At the r²SCAN level, Pb₄BaSe₅ (Immm, #71) shows a V/N of 30.9 Å³ per atom.
According to HSE06, Pb4SnSTe4 (I4/mmm) has a formation energy per atom of -0.40 eV/atom.
As measured, unstrained SO2 (Aea2) has a volume of 18.45 Å³/atom (143 K, diffraction). At the HSE06+D3 level, SO₂ (Aea2, #41) (uniaxial strain ∥ [010]: +2%) shows a V/N of 19.2 Å³ per atom.
According to HISS, MgCdSn2Sb4 (I-4) (on the lattice of MgZnSn2Sb4) has a computed band-gap energy of 1.23 eV.
At the PBEsol level, Zn₄SSeTe₂ (I4̄2m, #121) shows a theoretical density of 5.401 g/cc, an average nearest-neighbor distance ⟨d_NN⟩ of 2.434 angstrom, a cell length a of 5.790 angstrom, a lattice parameter c of 11.51 angstrom and a mean bond length between the Zn site and its 4 nearest neighbours of 2.506 angstrom.
According to AM05, InAl2N2As (P3m1) (remark: doubtful: it includes the strain energy of another functional's geometry) has a formation energy per atom of -0.36 eV/atom.
At the r²SCAN level, CuPt₄Fe₃ (P4/mmm, #123) shows a V/N of 13.8 Å³ per atom.
According to AM05, CdPb₄S₃Se₂ (R3m, #160) (+0.75% equibiaxial strain in (112̄0)) has a computed band-gap energy of 0.56 eV.
According to SevenNet-0 (machine-learned potential), PtAgIr6 (P4/mmm) has an incompressibility of 313 GPa.
According to r2SCAN+SOC, ReUB₃ (P6₃/mmc, #194) (+2.4% axial strain along [112̄0] at fixed cross-section) has a computed band-gap energy of 0.00 eV.
According to MS0, IrV₈ (I4/mmm, #139) (remark: doubtful: it includes the strain energy of another functional's geometry) has a formation energy per atom of -0.27 eV/atom.
According to PBEsol, Hg₇S₂Se₂Te₃ (R3m, #160) has a computed band-gap energy of 0.00 eV.
At the PBEsol level, CoAu₅ (Cmmm, #65) (collinear AFM, moments changing sign from one (010) plane to the next) shows a net magnetization of 0.00 μ_B/atom.
According to r²SCAN, VNb3Mo3Al (R3) has a theoretical density of 8.270 g/cc, an average nearest-neighbor distance ⟨d_NN⟩ of 2.572 angstrom, a cell length a of 7.152 angstrom, a lattice parameter c of 8.764 angstrom and a mean bond length between the V site and its 12 nearest neighbours of 2.819 angstrom.
At the MACE-MPA-0 (machine-learned potential) level, Sr4Ni3As (Pmm2) shows a lowest ω_opt(Γ) (< 0 if imaginary) of 43.98 cm^-1.
According to MACE-MPA-0 (machine-learned potential), LiNbO3-type PbZnO₃ (R3c, #161) has a V/N of 12.7 Å³ per atom.